| crystal | space group | functional | formation energy per atom [eV/atom] | experiment |
|---|---|---|---|---|
| SnF2 | Fm-3m, cubic | r2SCANh | -2.25 | SnF2 (C2/c): formation enthalpy = -672.1 kJ/mol, or -2.322 eV per atom (at 298 K, by solution calorimetry) |
| MnGe4Te5 | Pmn21 | r²SCAN | -0.13 | - |
| Ag2HgO2 | Ibam, orthorhombic | HSE | -0.07 | - |
| Ti2CuH2 | I4/mmm, tetragonal | rev-vdW-DF2 | -0.32 | - |
| Pb2ZnF6 | Cmce, orthorhombic | r²SCAN | -2.58 | - |
| Li2MgS2 | P-4m2, tetragonal | r2SCANh | -1.53 | - |
| ThCoGeH2 | P-6m2 | r2SCAN+rVV10 | -0.51 | - |
| IrF5 | C2221 | r²SCAN | -1.61 | - |
| AgInS2 | I-4m2 | GGA-PBE | -0.27 | - |
| HfWRe | Cmcm, orthorhombic | r²SCAN | -0.32 | - |
| MnFeNiPt2 | Cm, monoclinic | r²SCAN | -0.32 | - |
| ScZnIn | P63mc | r²SCAN | -0.48 | - |
| La5Mg3 | Cmmm, orthorhombic | GGA-PBE | -0.03 | - |
| Ba2TiSnO6 | Fm-3m, cubic | HSEsol | -2.87 | - |
| high-pressure rhombohedral KClO3 | - | r²SCAN | -0.80 | KClO3 (P21/m): formation enthalpy = -397.7 kJ/mol, or -0.8244 eV/atom (298.15 K, National Bureau of Standards evaluation of thermochemical measurements) |
| Ti3Os2Ir | P-3m1, trigonal | r²SCAN | -0.83 | - |